Computed values

When PrSm2TaO7 (space group Cmcm) is calculated with PBE0 (remark: 4f levels left out), the calculated electronic band gap is 5.9 eV.

We ran DFT-r2SCAN on NaBa4Y3H6O6 (space group P21/c) and found that its volumetric mass density is 4.59 g/cc, its formation energy with respect to competing phases is 52 meV atom⁻¹ and its E_coh is 4.73 eV/atom.

When Ge2NbN2 (space group P63/mmc) is calculated with DFT-r2SCAN, the ΔEf is 0.0 eV/atom.

We ran r2SCAN+rVV10 on Hf3CoCu5 (space group P-62m) and found that its highest magnetic moment on any atom is 0.85 Bohr magnetons, its μ0M is 0.00 T, its Fermi-level spin polarization magnitude is 0.00 % and its energy by which FM order is favored over the best competing order is -10 meV per magnetic atom.

When Pb2CrO4 (space group P42/mbc) is calculated with DFT-r2SCAN, the net magnetic moment μ is 0.3 μB per atom.

When KNdW2O8 (space group I-4) is calculated with DFT-r2SCAN, the ΔEf is -2.7 eV/atom.

When Cs2Sb2As4Te (space group P-1) is calculated with r2SCAN+rVV10, the net magnetic moment μ is 0.0 μB per atom.

When Ag6AuSc5(SeO4)12 (space group C2/m) is calculated with HSEsol, the ΔEf is -1.1 eV/atom.

We ran vdW-DF-cx on Rb2Sr8Te9 (space group R-3m) and found that its net magnetic moment μ is 0.0 μB per atom.

We ran r2SCAN+U on WAs2O7 (space group P21) and found that its volumetric mass density is 4.83 g/cc and its formation energy with respect to competing phases is 3 meV atom⁻¹.

When AgSbO3 (space group Cmce) is calculated with SCAN, the volumetric mass density is 6.53 g/cc.

We ran GW (G0W0 from r2SCAN) on Sr2ZrTiN4 (space group P4mm) (start: r²SCAN) and found that its calculated electronic band gap is 2.2 eV.

When paraelectric BaAl2O4 is calculated with DFT-HSE06, the calculated direct band gap is 5.77 eV and the calculated fundamental gap including spin–orbit effects is 5.61 eV. Experiment gives BaAl2O4 (P63) a band gap of 5.8 eV (approximate) and an optical gap of 6.5 eV (roughly, at 10 K, by ultraviolet excitation spectroscopy, on a powder).

When NaPb (space group P4/mmm) is calculated with DFT-r2SCAN, the V/N is 28 Å³/atom. As measured, NaPb (I41/acd) has a volume of 31.04 Å³/atom (diffraction).

When Sc3CH3F8 (space group Cm) is calculated with derived from HSE06, and from the study of self-trapping (r2SCAN, with the carrier's self-interaction removed), with any spin-orbit correction, the calculated band gap (including any spin-orbit correction) minus the self-trapped hole level depth is 1.92 eV.

We ran DFT-r2SCAN on CaMg2Cl6 (space group P-31m) and found that its bulk elastic modulus is 41 GPa.

We ran DFT-r2SCAN on a (112) slab of BaLaZr2AsO5 (space group P4/nmm) and found that its specific surface energy is 1.1 J/m^2.

We ran r2SCAN+rVV10 on Cs2Ba5S2 (space group P-3m1) and found that its net magnetic moment μ is 0.3 μB per atom.

We ran DFT-PBEsol on Li2CoRuSb2 (space group P-4m2) and found that its V/N is 17 Å³/atom.

We ran r2SCAN-L on TiRh3Al2 (space group Cmme) and found that its V/N is 14 Å³/atom.

We ran r2SCAN+rVV10 on CuBe2P2N5 (space group Cmc21) and found that its bulk elastic modulus is 231 GPa.

We ran r2SCAN+rVV10 on K3Ir9In3Sn8 (space group R-3m) and found that its G is 24 GPa and its elastic modulus (E) is 62 GPa.

We ran r2SCAN+rVV10 on 1T-MnO2 and found that its highest magnetic moment on any atom is 2.53 Bohr magnetons, its μ0M is 0.00 T and its energy by which FM order is favored over the best competing order is -0.7 meV per magnetic atom. In experiments on MnO2 (P42/mnm), the ordered moment is 2.34 μB (for Mn).

We ran r2SCAN+rVV10 on Sr3Mg2RuO3 (space group P4/nmm) and found that its V/N is 17 Å³/atom.